DFT results

We ran EAM (force field) on hcp Ag (remark: without LO-TO splitting) and found that its highest zone-center phonon frequency is 169 cm-1.

When K₂HF (P4/mmm, No. 123) (biaxial ε∥ = +1%, (110) plane) is calculated with DFT (r2SCAN) (remark: without LO-TO splitting), the highest zone-center phonon frequency is 652 cm-1.

When alpha-Ti (biaxial ε∥ = +1.5%, (0001) plane) is calculated with PET-MAD-S 1.6 (machine-learned potential) (remark: without LO-TO splitting), the highest zone-center phonon frequency is 196 cm-1.

We ran PET-MAD-S 1.6 (machine-learned potential) on Cu₂PbGeS₄ (I4̄, No. 82) (biaxial ε∥ = -1.2%, (001) plane) (remark: without LO-TO splitting) and found that its highest zone-center phonon frequency is 339 cm-1.

We ran CHGNet 0.3.0 (machine-learned potential) on WO3 (Pm-3m) (+2% biaxial strain in the (110) plane) (remark: without LO-TO splitting) and found that its highest zone-center phonon frequency is 551 cm-1.

We ran DFT-PBEsol on MgLi₃ (P6₃/mmc, No. 194) (remark: without LO-TO splitting) and found that its highest zone-center phonon frequency is 350 cm-1.

When ZnO (P63mc) is measured, the highest zone-centre phonon is 552 cm⁻¹ (the silent B1 mode, at 10 K, by inelastic neutron scattering, on a single crystal). We ran Tersoff (force field) on wurtzite ZnO (P63mc) (+1% uniaxial strain along [11-20]) (remark: without LO-TO splitting) and found that its highest zone-center phonon frequency is 678 cm-1.

When AlP (F-43m) is measured, the zone-centre TO phonon is 54.5 meV (zincblende). We ran PBE+D3(BJ) on B3 AlP (remark: without LO-TO splitting) and found that its highest zone-center phonon frequency is 445 cm-1.

We ran MACE-MPA-0 (machine-learned potential) on Fe₂CoPt (Pmm2, No. 25) (remark: doubtful: it relaxed to a cell whose proportions differ from the given one's by over 8%; without LO-TO splitting) and found that its highest zone-center phonon frequency is 256 cm-1.

We ran DFT-PBEsol on B₃NP₂ (Imm2, No. 44) ((100) in-plane biaxial strain of +3%, no out-of-plane cell relaxation) (remark: without LO-TO splitting) and found that its highest zone-center phonon frequency is 879 cm-1.

When PbSi₂CGe₂ (P3m1, No. 156) is calculated with PET-MAD-S 1.6 (machine-learned potential) (remark: without LO-TO splitting), the highest zone-center phonon frequency is 768 cm-1.

Measurements on PbF2 (Fm-3m) find a highest zone-centre phonon of 257 cm⁻¹ (300 K, Raman scattering). When α-PbF₂ is calculated with DFT-PBEsol (remark: without LO-TO splitting), the highest zone-center phonon frequency is 349 cm-1.

When Ge₂Sb₂SeTe₄ (Cm, No. 8) is calculated with DFT (r2SCAN) (remark: without LO-TO splitting), the highest zone-center phonon frequency is 168 cm-1.

When ordered Sc₀.₈₇₅In₀.₁₂₅N (P2/m, No. 10) is calculated with PET-OMat-S+D3(BJ) (machine-learned potential) (remark: without LO-TO splitting), the highest zone-center phonon frequency is 652 cm-1.

When MoSi2C3 (P3m1) is calculated with PET-MAD-S 1.6 (machine-learned potential) (remark: without LO-TO splitting), the highest zone-center phonon frequency is 845 cm-1.

When LiBiTe₂ (R3̄m, No. 166) is calculated with SevenNet-0 (machine-learned potential) (remark: without LO-TO splitting), the highest zone-center phonon frequency is 220 cm-1.